| formula | space group | system | theory | remark | ω_max(Γ) [cm-1] | measured |
|---|---|---|---|---|---|---|
| orthorhombic TaMo₃Ni₂Co₂ | Fmm2 | - | PET-OMat-S (machine-learned potential) | without LO-TO splitting | 253 | - |
| tetragonal LiHg₂AlSe₄ | I-4 | - | DFT-r2SCAN | without LO-TO splitting | 364 | - |
| trigonal Ti₂SiMoC₄ | P3m1 | - | DFT-PBEsol | without LO-TO splitting | 756 | - |
| monoclinic C₈H₆Se₂ | P2₁/c | - | HSE06+D3(BJ) | without LO-TO splitting | 3261 | - |
| CdNi5 | Cmmm | - | SevenNet-0 (machine-learned potential) | without LO-TO splitting | 262 | - |
| tetragonal Tl₄Bi₃Sb | I4/mmm | - | DFT-r2SCAN | without LO-TO splitting | 76 | - |
| tetragonal Ba₂Pt₃AuSn₄ | P-4m2 | - | DFT-PBEsol | without LO-TO splitting | 174 | - |
| Ti3ZrBi2P2 | P3m1 | - | DFT-PBEsol | without LO-TO splitting | 411 | - |
| Lu2Zn3Si | Fmmm | - | PET-OMAD-S (machine-learned potential) | without LO-TO splitting | 308 | - |
| trigonal Ta₄Sb₂AsP | P-3m1 | - | DFT-PBEsol | without LO-TO splitting | 391 | - |
| cubic Ni₆NAsBi₂ | Fm-3m | - | MACE-MPA-0 (machine-learned potential) | without LO-TO splitting | 555 | - |
| tetragonal Cu₅S₄Te | I-4 | - | MACE-MPA-0 (machine-learned potential) | without LO-TO splitting | 299 | - |
| monoclinic HfSnS₂Se₂ | Cm | - | r2SCAN+rVV10 | without LO-TO splitting | 316 | - |
| monoclinic Hg₂Mg₄S₂Te₃Se | Cm | - | PET-OMat-S+D3(BJ) (machine-learned potential) | without LO-TO splitting | 357 | - |
| Cs4RhO4 | C2/m | - | MACE-MPA-0 (machine-learned potential) | without LO-TO splitting | 615 | - |
| tetragonal Ti₄Fe | I4/m | - | EAM (force field) | without LO-TO splitting | 301 | - |
| cubic zirconium dodecaboride | Fm-3m | ε_biax = +2.4% in the (111) plane | DFT-PBEsol | without LO-TO splitting | 1059 | unstrained ZrB12 (Fm-3m): highest zone-centre phonon 1090 cm⁻¹ (single crystal, polarised Raman scattering) |
| hexagonal TiPo | P6₃/mmc | - | DFT-HSE06 | without LO-TO splitting | 232 | - |
| MgCd3TeSe3 | R3m | - | MACE-MPA-0 (machine-learned potential) | without LO-TO splitting | 242 | - |
| monoclinic MgZnMo₂O₈ | P2 | - | DFT-PBEsol | without LO-TO splitting | 870 | - |
| orthorhombic MnFe₅Co₆ | Cmmm | - | SevenNet-0 (machine-learned potential) | doubtful: it relaxed to a cell whose proportions differ from the given one's by over 8%; without LO-TO splitting | 228 | - |
| Rb2MgBr2Cl2 | I4/mmm | - | PET-MAD-S 1.6 (machine-learned potential) | without LO-TO splitting | 252 | - |
| rhombohedral Ag₈In₃Bi | R3m | - | PET-MAD-S 1.6 (machine-learned potential) | without LO-TO splitting | 223 | - |
| Sc5RhPt4 | P4/mmm | - | PET-OMAD-S (machine-learned potential) | without LO-TO splitting | 287 | - |